DFT results

Formula, Symmetry, Case, Method, Remark, Result, measured
Cs3Cl2I, P-6m2, -, GGA-PBE, -, hole mass (harmonic mean over directions) 2.250 m_e, -
Al3PAs2, I-4m2, -, PET-OMat-S (machine-learned potential), -, volume 22.6 Å³ per atom, -
NbWSn2Se8, P3m1, under 6 GPa pressure, r2SCAN+rVV10, -, density of states within about 0.4 eV of the Fermi level 0.372 states/eV per atom, -
Al4Zr2C5, R-3m, -1.5% isotropic strain within the (0001) plane, GGA-PBEsol, -, volume 11.6 Å³ per atom, unstrained Al4Zr2C5 (R3m): volume 11.86 Å³/atom (diffraction)
ordered Si0.5Ge0.5, P3m1, -, GGA-PBEsol, -, volume 21.4 Å³ per atom, -
BaPbZnO3, Imm2, under 2.5 GPa pressure, GGA-PBEsol, -, calculated band gap 1.45 eV, -
ordered Cd0.4Zn0.6Se, R3m, fixed Cd2Zn3S5 cell, GGA-PBEsol, -, calculated smallest direct gap 1.033 eV, -
CdSn5O6, Cm, -, PBE+D3(BJ), -, density 6.393 g/cm³; mean distance to the nearest neighbour 2.203 Å; lattice constant a 10.32 Å; lattice constant b 5.454 Å; lattice constant c 7.666 Å; β of the conventional cell 105.2 °, -
ordered Sn1.5Ge0.5SiN4, Pm, -, GGA-PBEsol, doubtful, hole mass (harmonic mean over directions) 1.572 m_e, -
KSbSe2, P2/c, "under uniaxial strain of +4.5% in the [001] direction, other dimensions fixed", GGA-PBE, -, electron effective mass 0.42 electron masses, -
TiVAs4, Pnnm, -, GGA-PBE, -, magnetic moment 0.01 μB per atom, -
lithium aluminium hydride, P-43m, +1.5% isotropic strain within the (110) plane, GGA-PBEsol, -, density 0.967 g/cm³; mean distance to the nearest neighbour 1.669 Å; shortest distance from Li to its first shell of neighbours 1.855 Å; longest distance from Li to its first shell of neighbours 1.858 Å; strain normal to the (110) plane -1.535 %, unstrained LiAlH4 (P21/c): density 917 kg/m³ (298 K)